Q: What does vdW-DF3-opt2 give for ZnHf3O (Cmcm, no. 63)?
A: The theoretical band-gap energy is 0.0 eV.

Q: What does hybrid DFT (HSE06) give for the (110) facet of AlZnRhIr (F-43m, no. 216) (6.3 Å thick film)?
A: The theoretical band-gap energy is 0.0 eV.

Q: What does AM05 give for the (001) facet of Zn3CuPt (C2/c, no. 15) (8.7 Å thick film)?
A: The theoretical band-gap energy is 0.0 eV.

Q: What does hybrid DFT (HSE06) give for the (11-20) facet of PdRh2Ru (R-3m, no. 166) (6.7 Å thick film)?
A: The theoretical band-gap energy is 0.0 eV.

Task: estimate the HSE06+D3 result for BiSb5Se4S2Te3 (P1).
Answer: theoretical band-gap energy 1.2 eV

Task: estimate the DFT (PBEsol) result for the (10-10) facet of Cu4Ag5 (P31m, no. 157) (16.5 Å thick film).
Answer: theoretical band-gap energy 0.0 eV

Q: What does hybrid DFT (HSE06) give for the (100) facet of AlZnBaSi2 (I-4m2, no. 119) (8.9 Å thick film)?
A: The theoretical band-gap energy is 0.0 eV.

Task: estimate the PBEsol+DMFT result for LaFeGe2 (P21/m).
Answer: theoretical band-gap energy 0.0 eV

Task: estimate the hybrid DFT (HSE06) result for the (100) facet of Ni2YbB2C (I4/mmm, no. 139) (5.2 Å thick film).
Answer: theoretical band-gap energy 0.0 eV
In the lab, bulk Ni2YbB2C (I4/mmm) shows a band gap of 0 eV (a metal, no gap).

Q: What does HSE12+SOC give for ZnTlLiSe2 (C2/m, no. 12)?
A: The theoretical band-gap energy is 2.2 eV.

Task: estimate the DFT (LDA) result for a two-dimensional structure of Al2Si2P3Br3 (P31m, no. 157) (1-layer).
Answer: theoretical band-gap energy 2.4 eV

Q: What does hybrid DFT (HSE06) give for Y4Ag4SeS3Te4 (Pm)?
A: The theoretical band-gap energy is 2.3 eV.

Task: estimate the HSE03 result for Ba2IrO4 (I4/mmm).
Answer: theoretical band-gap energy 0.0 eV
Measurements on Ba2IrO4 (I4/mmm) find a band gap of 0.11 eV (film, 295 K, optical absorption edge).

Q: What does hybrid DFT (HSE06) give for Mg3CaO12 (C2, no. 5)?
A: The theoretical band-gap energy is 5.3 eV.

Q: What does hybrid DFT (HSE06) give for Cu2I3 (Cc, no. 9)?
A: The theoretical band-gap energy is 0.0 eV.

Task: estimate the PBEsol+DMFT result for the (111) surface of Sc2Ni6B (Fm-3m) (4.3 Å film).
Answer: theoretical band-gap energy 0.0 eV